| Crystal | Space group | System | Theory | Remark | Result | lab value |
|---|---|---|---|---|---|---|
| Ca2HfZrS6 | R3 | neutral calcium self-interstitial (Ca_i), simulation box of 30 atoms | LDA | - | computed largest spacing between adjacent energy levels near the Fermi level 1.429 eV; computed energy of the lowest unoccupied state relative to the highest occupied state 0.131 eV | - |
| chalcopyrite CuInS2 | - | lead-on-copper substitution (PbCu), 1-in-8 replacement | revPBE | - | computed largest spacing between adjacent energy levels near the Fermi level 0.240 eV; computed energy of the lowest unoccupied state relative to the highest occupied state 0.000 eV | undoped CuInS2 (chalcopyrite, I-42d): band gap = 1.53 eV |
| ZnSiN2 | R3m | - | PBE0 | - | computed largest spacing between adjacent energy levels near the Fermi level 2.714 eV; computed energy of the lowest unoccupied state relative to the highest occupied state 2.714 eV | - |
| m-HfO2 | - | neutral hafnium vacancy (VHf), simulation box of 24 atoms | PBE0 | - | computed largest spacing between adjacent energy levels near the Fermi level 3.309 eV; computed energy of the lowest unoccupied state relative to the highest occupied state 0.000 eV; net μ_spin per cell 4 μ_B; largest local magnetic moment (spin contribution) 0.772 μ_B | undoped HfO2 (monoclinic, P21/c): band gap = 6.0 eV (approximate) |
| Na4SiGeO6 | Cm | - | revPBE | - | computed largest spacing between adjacent energy levels near the Fermi level 3.771 eV; computed energy of the lowest unoccupied state relative to the highest occupied state 3.771 eV | - |
| HfTi3O8 | Immm | vanadium-on-titanium substitution (site 1 of 2), 1-in-9 replacement | HSE06+D3(BJ)-ATM | doubtful: the run may have ended in a false, metastable or unconverged electronic or spin state | computed largest spacing between adjacent energy levels near the Fermi level 1.287 eV; computed energy of the lowest unoccupied state relative to the highest occupied state 0.198 eV; largest local magnetic moment (spin contribution) 0.847 μ_B | - |
| WMo3S8 | P-6m2 | bromine-on-sulfur substitution (BrS) (site 4 of 4), 1-in-24 replacement | PBEsol0 | doubtful | computed largest spacing between adjacent energy levels near the Fermi level 0.878 eV; net μ_spin per cell 0.500 μ_B; largest local magnetic moment (spin contribution) 0.068 μ_B | - |
| MgCdZn2O4 | P3m1 | copper-on-zinc substitution (CuZn) (site 1 of 2), 1-in-8 replacement | AM05 | - | computed largest spacing between adjacent energy levels near the Fermi level 0.310 eV; computed energy of the lowest unoccupied state relative to the highest occupied state 0.000 eV | - |
| YInSc4N6 | Cmmm | - | PBE0 | - | computed largest spacing between adjacent energy levels near the Fermi level 1.986 eV; computed energy of the lowest unoccupied state relative to the highest occupied state 1.986 eV | - |
| HfZrGe2O8 | I-4 | antimony-on-germanium substitution (SbGe) (site 2 of 2), 1-in-4 replacement | PBE | - | computed largest spacing between adjacent energy levels near the Fermi level 1.929 eV; computed energy of the lowest unoccupied state relative to the highest occupied state 0.000 eV | - |
| Cs2AuCuO2 | C2/m | zinc-on-copper substitution (ZnCu), 1-in-6 replacement | HSE06 | - | computed largest spacing between adjacent energy levels near the Fermi level 1.684 eV; computed energy of the lowest unoccupied state relative to the highest occupied state 0.125 eV; largest local magnetic moment (spin contribution) 0.066 μ_B | - |
| AgBiMo2O8 | I-4 | - | PBE | - | computed largest spacing between adjacent energy levels near the Fermi level 1.957 eV; computed energy of the lowest unoccupied state relative to the highest occupied state 1.957 eV | - |
| Cd6S5Se | P3m1 | - | HSE06 | - | computed largest spacing between adjacent energy levels near the Fermi level 1.798 eV; computed energy of the lowest unoccupied state relative to the highest occupied state 1.798 eV | - |
| wolframite InNbO4 | - | neutral indium antisite on the niobium site (InNb), simulation box of 24 atoms | PBEsol | - | computed largest spacing between adjacent energy levels near the Fermi level 3.235 eV; computed energy of the lowest unoccupied state relative to the highest occupied state 0.000 eV | - |
| Zn2PI | - | two-dimensional crystal | HSE06 | - | computed largest spacing between adjacent energy levels near the Fermi level 2.039 eV; computed energy of the lowest unoccupied state relative to the highest occupied state 2.039 eV | - |
| GeSi5N8 | Pm | aluminum-on-silicon substitution (AlSi) (site 4 of 5), 1-in-10 replacement | HSE06 | - | computed largest spacing between adjacent energy levels near the Fermi level 4.913 eV; computed energy of the lowest unoccupied state relative to the highest occupied state 0.000 eV; largest local magnetic moment (spin contribution) 0.224 μ_B | - |
| CuPt-ordered Ga2PAs | - | neutral phosphorus vacancy (VP), simulation box of 28 atoms | r2SCAN | - | computed largest spacing between adjacent energy levels near the Fermi level 0.958 eV; computed energy of the lowest unoccupied state relative to the highest occupied state 0.000 eV | undoped Ga2PAs (alloy, F-43m): band gap = 2.0 eV (300 K) |
| Y2Sc3InN6 | Pm | - | PBE | - | computed largest spacing between adjacent energy levels near the Fermi level 1.103 eV; computed energy of the lowest unoccupied state relative to the highest occupied state 1.103 eV | - |
| Cd7S5Se2 | R3m | neutral Cd interstitial, 42-atom cell | PBEsol | - | computed largest spacing between adjacent energy levels near the Fermi level 0.205 eV; computed energy of the lowest unoccupied state relative to the highest occupied state 0.000 eV | - |
| AlB2N3 | Cm | neutral nitrogen vacancy (VN) (next to 2 B), simulation box of 30 atoms | PBE | - | computed largest spacing between adjacent energy levels near the Fermi level 0.719 eV; computed energy of the lowest unoccupied state relative to the highest occupied state 0.563 eV | - |
| Zn2SSe | P-4m2 | - | r2SCAN | - | computed largest spacing between adjacent energy levels near the Fermi level 2.166 eV; computed energy of the lowest unoccupied state relative to the highest occupied state 2.166 eV | - |
| Pb2ZrTiO6 | Pmm2 | In substituting for Pb, 1 in 8 | PBE | - | computed largest spacing between adjacent energy levels near the Fermi level 0.819 eV; computed energy of the lowest unoccupied state relative to the highest occupied state 0.311 eV | - |
| SnSiO4 | Cmmm | P substituting for O (3-fold site), 1 in 16 | HSE06@PBE | - | computed largest spacing between adjacent energy levels near the Fermi level 1.756 eV; computed energy of the lowest unoccupied state relative to the highest occupied state 1.756 eV; net μ_spin per cell 1 μ_B; largest local magnetic moment (spin contribution) 0.291 μ_B | - |
| rhombohedral BaTiO3 | R3m | cesium-on-barium substitution (CsBa), (0001)-oriented, in-plane biaxial strain of -1.6%, 1 of 7 sites doped | vdW-DF-cx | - | computed largest spacing between adjacent energy levels near the Fermi level 2.556 eV; computed energy of the lowest unoccupied state relative to the highest occupied state 0.000 eV | undoped BaTiO3 (tetragonal, P4mm): band gap = 3.3 eV |
| Mg5Zn3O8 | P-1 | neutral oxygen vacancy (VO) (site 3 of 4), simulation box of 32 atoms | PBE | - | computed largest spacing between adjacent energy levels near the Fermi level 1.591 eV; computed energy of the lowest unoccupied state relative to the highest occupied state 1.591 eV | - |
| 4H-SiC | P63mc | P substituting for C (site 1 of 2), 1 in 16 | revPBE+D3(BJ) | - | computed largest spacing between adjacent energy levels near the Fermi level 1.084 eV; computed energy of the lowest unoccupied state relative to the highest occupied state 0.000 eV | undoped SiC (4H, P63mc): band gap = 3.3 eV (approximate) |
| Cr2MnO4 | I4_1/amd | bismuth-on-manganese substitution (BiMn), 1-in-4 replacement | PBEsol | doubtful: the moment doesn't fit the electron count, so bands are partly filled on this k-mesh | computed largest spacing between adjacent energy levels near the Fermi level 0.552 eV; computed energy of the lowest unoccupied state relative to the highest occupied state 0.000 eV | undoped Cr2MnO4 (Fd-3m): band gap = 2.5 eV (single crystal, 10 K, optical conductivity onset from reflectivity) |
| Si3GeC4 | P-43m | Li substituting for Ge, 1 in 4 | HSEsol | - | computed largest spacing between adjacent energy levels near the Fermi level 0.916 eV; computed energy of the lowest unoccupied state relative to the highest occupied state 0.769 eV; net μ_spin per cell 2.999 μ_B; largest local magnetic moment (spin contribution) 0.306 μ_B | - |
| Ga4Se3S | P3m1 | - | PBE0 | - | computed largest spacing between adjacent energy levels near the Fermi level 2.706 eV; computed energy of the lowest unoccupied state relative to the highest occupied state 2.706 eV | - |
| W2SSe3 | P3m1 | neutral sulfur self-interstitial (S_i), simulation box of 24 atoms | HSE06@PBE | - | computed largest spacing between adjacent energy levels near the Fermi level 1.018 eV; computed energy of the lowest unoccupied state relative to the highest occupied state 1.018 eV | - |
| CuH2AsO4 | Pna2_1 | neutral hydrogen vacancy (VH) (site 2 of 2), simulation box of 32 atoms | HSE03 | - | computed largest spacing between adjacent energy levels near the Fermi level 1.214 eV; computed energy of the lowest unoccupied state relative to the highest occupied state 0.159 eV; net μ_spin per cell 1 μ_B; largest local magnetic moment (spin contribution) 0.406 μ_B | - |
| BeZnSe2 | R3m | neutral hydrogen interstitial defect (H_i), simulation box of 28 atoms | r2SCAN | - | computed largest spacing between adjacent energy levels near the Fermi level 1.711 eV; computed energy of the lowest unoccupied state relative to the highest occupied state 1.064 eV | - |